DFT results

| Compound | Symmetry | Case | Method | Calculated band gap [eV] | measured |
|---|---|---|---|---|---|
| double perovskite Ba₂ScSbO₆ | - | biaxially strained by +2.25% in the (001) plane | N12 | 3.26 | unstrained Ba2ScSbO6 (Fm-3m): band gap = 4.2 eV (powder, diffuse reflectance) |
| lanthanum manganese cobalt silicide (La₂MnCoSi₆) | Amm2 | biaxially strained by -2.25% in the (001) plane | r2SCAN+SOC | 0.00 | - |